PBEsol + SOC gives A15 Nb3Pt (Pm-3n) an electron-phonon interaction constant λ_el-ph of 1.35, a relative contribution of the three lowest phonon branches to λ of 33 %, a SC transition temperature (Tc) of 15 K, an anisotropic T_c of 16 K, a Tc (McMillan) of 15 K and a critical temperature T_c estimated with the Allen–Dynes equation of 16 K. Measurements on it find a superconducting temperature of 10.9 K (A15, annealed at 900 C, order parameter 1.00). r2SCAN+rVV10 predicts that Ba10Bi4O3 (I4/mmm) has a phonon free energy at 50 K of 17 meV atom⁻¹, a phonon free energy at 100 K of 8 meV atom⁻¹, a phonon free energy at 200 K of -25 meV atom⁻¹, a phonon free energy at 298 K of -70 meV atom⁻¹, a phonon free energy at 600 K of -250 meV atom⁻¹ and a phonon free energy at 1000 K of -550 meV atom⁻¹. r²SCAN gives Cs₂HfGe₃O₉ (P6₃/m) (300 K) a third-order force as a percentage of the second-order force for classical thermal displacements of 16, a four-phonon percentage of the total scattering rate of heat-carrying phonons of 22 and a coherences' conductivity κ_C as a percentage of total lattice thermal conductivity of 29. r2SCAN + SOC gives n-type carriers in Sr₄Ta₂O₉ (P6₃/m) a thermoelectric power (TEP) at 600 K with doping of 1e+18 per cubic centimetre of -628 μV K⁻¹, a thermoelectric power (TEP) at 600 K with doping of 1e+19 per cubic centimetre of -431 μV K⁻¹, a thermoelectric power (TEP) at 600 K with doping of 1e+20 per cubic centimetre of -241 μV K⁻¹ and a thermoelectric power (TEP) at 600 K with doping of 1e+21 per cubic centimetre of -92 μV K⁻¹. r2SCAN+rVV10 predicts that TiSnO₃ (P2₁/m) (300 K) has a lattice thermal conductivity κ_L of an individual 100 nm crystallite along the a axis of 1.9 W/(m·K), a lattice thermal conductivity along the b axis within a single 100 nm grain of 4.4 W/(m·K) and a lattice thermal conductivity along the c axis within a single 100 nm grain of 2.4 W/(m·K). r²SCAN gives B2 RhAl (Pm-3m) a pressure coefficient dω/dp of the highest optical phonon of 3.0 cm-1/GPa, a Grüneisen constant of the highest-frequency vibration of 2.21, a minimum phonon Gruneisen parameter with a low-frequency cutoff of 50 cm-1 of 2.21 and a K_0 of 214 GPa. r²SCAN gives BaGaPaO5 (C2/c) (remark: has imaginary modes) a min. phonon freq. (imag. as negative) of -13 cm^-1 and a frequency of the highest phonon mode of 787 cm^-1. r²SCAN predicts that LaCuMnSe₃ (P2₁/m) (300 K) has a lattice thermal conductivity κ_L of an individual 100 nm crystallite along the a axis of 0.77 W/(m·K), a lattice thermal conductivity along the b axis within a single 100 nm grain of 1.5 W/(m·K) and a lattice thermal conductivity along the c axis within a single 100 nm grain of 0.93 W/(m·K). r²SCAN gives AuGa2 (Fm-3m) a single-axis rms displacement u_rms (Au, 0 K) of 0.037 angstrom and a single-axis rms displacement u_rms (Ga, 0 K) of 0.047 angstrom. HSE06 + SOC predicts that hole-type charge carriers in BeCN₂ (I4̄m2) has a thermoelectric power (TEP) at 300 K with doping of 1e+18 per cubic centimetre of 603 μV K⁻¹, a thermoelectric power (TEP) at 300 K with doping of 1e+19 per cubic centimetre of 405 μV K⁻¹, a thermoelectric power (TEP) at 300 K with doping of 1e+20 per cubic centimetre of 213 μV K⁻¹ and a thermoelectric power (TEP) at 300 K with doping of 1e+21 per cubic centimetre of 64 μV K⁻¹. r²SCAN predicts that Ca4Ti4GeSi3O20 (P1) (remark: signs depend on the cell's orientation) has an electro-optic coefficient r43 of -0.35 pm/V, an electro-optic coefficient r63 of -0.25 pm/V, an electro-optic coefficient r23 of -0.12 pm/V, an electro-optic coefficient r52 of 0.12 pm/V, an electro-optic coefficient r53 of 0.11 pm/V and an electro-optic coefficient r13 of -0.08 pm/V. r²SCAN gives Cu2InBSe4 (I-4) a minimum boron–selenium bond distance d_min of 2.09 angstrom, a minimum copper–selenium bond distance d_min of 2.40 angstrom and a minimum indium–selenium bond distance d_min of 2.59 angstrom. r²SCAN predicts that Ti₄GaC₃ MAX phase has an avg. on-site spring constant k of Ti of 279 N/m, an avg. on-site spring constant k of Ga of 81 N/m and an avg. on-site spring constant k of C of 260 N/m. r2SCAN+rVV10 and r2SCAN gives AgInSnTe₄ (I4̄) a hole–LO-phonon Fröhlich coupling α_h of 0.354, a hole polaron binding energy of 5.9 meV, a hole effective mass including the polaron correction of 0.39 m_e and an average ħω_LO of 17 meV. r²SCAN predicts that tetragonal CrB (I4₁/amd) has a relative volume increase due to zero-point motion of 0.93 % of volume, a mean atomic volume V_at (T = 300 K) of 8.34 Å³ per atom, a ρ(300 K) of 6.25 g/cm3, a static bulk modulus of 259 GPa, a bulk modulus B at 0 K of 247 GPa and a bulk modulus B at 300 K of 243 GPa. As measured, CrB (I41/amd) has a density of 6200 kg/m³ (tetragonal). As measured, CrB (Cmcm) has a volume of 8.55 Å³/atom (diffraction) and a bulk modulus of 269 GPa (powder, X-ray diffraction under hydrostatic compression). r²SCAN predicts that CaInF₃ (R3m) has a high-frequency dielectric constant of 3.07, a phonon contribution to the static permittivity of 7.64, an optical index n of 1.75, a Δn of 0.019, a reflectance in the transparent region below the gap of 0.075 and an electronic polarizability volume of 8.57 Å³ per formula unit. r²SCAN gives Mg₃MoN₄ (C2/m) an avg. on-site spring constant k of Mg of 159 N/m, an avg. on-site spring constant k of Mo of 702 N/m and an avg. on-site spring constant k of N of 267 N/m. HSE06 + SOC predicts that NaPd₃Si₂ (Imm2) has a S (undoped, 300 K) of -8 μV K⁻¹, a S (undoped, 600 K) of -13 μV K⁻¹ and a S (undoped, 900 K) of -16 μV K⁻¹. HSE gives ScTiSbO6 (P-31c) a high-frequency dielectric constant of 4.37, an optical index n of 2.09, a Δn of 0.193, a reflectance in the transparent region below the gap of 0.125 and an electronic polarizability volume of 13.0 Å³ per formula unit. r2SCAN + SOC gives hole-type charge carriers in Bi₆TeO₁₂ (R3̄) a thermoelectric power (TEP) at 900 K with doping of 1e+18 per cubic centimetre of 787 μV K⁻¹, a thermoelectric power (TEP) at 900 K with doping of 1e+19 per cubic centimetre of 588 μV K⁻¹, a thermoelectric power (TEP) at 900 K with doping of 1e+20 per cubic centimetre of 390 μV K⁻¹ and a thermoelectric power (TEP) at 900 K with doping of 1e+21 per cubic centimetre of 195 μV K⁻¹. r2SCAN + SOC predicts that holes in 3R-MoSe2 (R3m) (remark: The undoped crystal's own electrons and holes change the coefficient by 10 μV/K or more up to 10¹⁸ per cm³ at 900 K, and the second set's often at heavier doping and lower temperature too. Those values hang on the gap, and on giving electrons and holes the same relaxation time. r2SCAN usually makes a gap too narrow. HSE06 gives these bands a gap of 1.37 eV) has a thermoelectric power (TEP) at 900 K with doping of 1e+18 per cubic centimetre of 430 μV K⁻¹, a thermoelectric power (TEP) at 900 K with doping of 1e+19 per cubic centimetre of 440 μV K⁻¹, a thermoelectric power (TEP) at 900 K with doping of 1e+20 per cubic centimetre of 254 μV K⁻¹ and a thermoelectric power (TEP) at 900 K with doping of 1e+21 per cubic centimetre of 118 μV K⁻¹. HSE06 + SOC predicts that Ag₂BeSnSe₄ (I4̄) has a σ_aa/τ at zero doping and T = 900 K of 0.00099 ×10¹⁸ per Ω m s and a σ_cc/τ at zero doping and T = 900 K of 0.00097 ×10¹⁸ per Ω m s. r²SCAN gives Hf₂NiRuSb₂ (I4̄2d) a single-axis rms displacement u_rms (Hf, 0 K) of 0.029 angstrom, a single-axis rms displacement u_rms (Ni, 0 K) of 0.040 angstrom, a single-axis rms displacement u_rms (Ru, 0 K) of 0.031 angstrom and a single-axis rms displacement u_rms (Sb, 0 K) of 0.032 angstrom. r2SCAN+U gives cubic perovskite RbCoF₃ a volume of 14.0 Å³ per atom.